First-principles data

L12 yttrium trialuminide (space group Pm-3m, cubic) | BEEF-vdW | D$_{calc}$: 3.67 g/cm^3 | density of states at the Fermi level: 0.33 per eV per atom [lab value: YAl3 (hexagonal, high-temperature): density = 3.6 g/cm³]
zirconium titanium sulfide (Zr$_{5}$Ti$_{9}$S$_{28}$) (space group P2/m, monoclinic) | r2SCAN | optical dielectric constant: 12.10
CaCO$_{3}$ (calcium carbonate) (space group R32, rhombohedral) | PBEsol | mean atomic volume: 12.3 Å^3/atom [lab value: CaCO3 (R-3c): volume = 12.14 Å³/atom (diffraction)]
In-Sn compound In$_{5}$Sn$_{3}$ (space group Cmcm, orthorhombic) | r2SCAN | root-mean-square band velocity at E$_{F}$: 7.30 10⁵ m/s | intermediate-to-minimum plasma frequency ratio: 2.8
lithium strontium tungsten nitride (LiSrWN$_{3}$) (space group Pna2$_{1}$, orthorhombic) | r2SCAN | mean atomic volume: 16.1 Å^3/atom
NaBO2 (space group I-42d), gap: G0W0 | the Bethe-Salpeter equation (on r2SCAN's bands) | BSE-calculated electron–hole binding energy of the lowest-lying spin-singlet exciton: 1.002 eV | energy of the first bright exciton relative to the lowest singlet exciton: 0.000 meV | total oscillator strength of the lowest bright exciton: 0.18 per nm³ | oscillator strength f of the lowest-energy bright exciton, maximized over light polarization: 0.3 per nm³ | E(S$_{1}$) − E(T$_{1}$): 170.0 meV
Li-Zn-Ga compound LiZnGa$_{2}$ (space group P4/mmm, tetragonal) | PBEsol | electron-phonon resistivity at 300 K along the direction of highest conductivity: 6.17 μΩ cm | ρ$_{max}$/ρ$_{min}$ over crystal directions: 1.16 | phonon-limited electrical resistivity at 77 K from the Ziman formula: 1.14 μΩ cm | phonon-limited (1/ρ)(dρ/dT) at T = 300 K: 0.36 % per K | Drude relaxation time at 300 K: 8.2 fs | plasma frequency (PBEsol): 9.62 eV
La-Lu-Mg compound LaLuMg$_{2}$ (space group Fm-3m, cubic) | r2SCAN | net magnetic moment μ: 0.00 Bohr magnetons per atom
thallium indium gallium telluride (Tl$_{2}$InGaTe$_{4}$) (space group I-42m, tetragonal) | HSE06 | calculated min. direct gap: 1.02 eV [lab value: Tl2InGaTe4 (alloy, I4/mcm): band gap = 0.85 eV (thermal gap from resistivity and Hall carrier density)]
CsAsO$_{2}$ (caesium metaarsenite) (space group Cc, monoclinic), gap: HSE06, wavelength: 589, thickness: 500 | an independent-particle absorption spectrum (r2SCAN+rVV10, shifted to HSE06's gap) | calculated absorption onset offset E$_{onset}$ − E$_{g}$: 0.09 eV | polarization-dependent absorption edge shift: 0.31 eV | absorption coefficient at 589 nm: 0.00 per μm | theoretical maximum solar cell efficiency for a film 500 nm thick: 0.0 % | n at 589 nm: 1.85 | birefringence value (Δn) at λ = 589 nm: 0.074
olivine lithium cobalt(II) phosphate | r2SCAN+U | mean atomic volume: 10.1 Å^3/atom [lab value: volume = 10.17 Å³/atom (298 K, diffraction)]
rubidium indium telluride (RbInTe$_{2}$) (space group I4/mcm, tetragonal) | G₀W₀@r2SCAN (with r2SCAN's spin-orbit coupling added) | minimum vertical band gap from one-shot GW with spin-orbit coupling: 2.63 eV | calculated direct QP gap minus fundamental QP gap (G_0W_0, SOC included): 0.53 eV
Ca2MgCu2 (space group Immm) | BEEF-vdW | net magnetic moment μ: 0.00 Bohr magnetons per atom
potassium tin arsenide (KSnAs) (space group R3m, rhombohedral) | a calculation of effective masses (r2SCAN on HSE06+D3's structure, without spin-orbit coupling) | smallest principal effective mass of holes: 0.16 m_e | hole effective mass in the heaviest direction: 2.67 m_e | energy separation to the next band at the valence band maximum: 0.76 eV | closest approach in energy of the next band to the lowest conduction band in the vicinity of the CBM: 1.48 eV | smallest separation ΔE$_{min}$ to the next band for near-edge hole states: 0.60 eV
sodium radium barium oxide (NaRaBaO) (space group Cmm2, orthorhombic) | r2SCAN+rVV10 | D$_{calc}$: 3.62 g/cm^3 | formation energy with respect to competing phases: 47 meV/atom | crystal binding energy relative to isolated atoms: 3.34 eV per atom | density of states at the Fermi level: 0.48 per eV per atom
TlLuS$_{2}$O$_{8}$ (space group P-3, trigonal) | r2SCAN+rVV10 | net magnetic moment μ: 0.00 Bohr magnetons per atom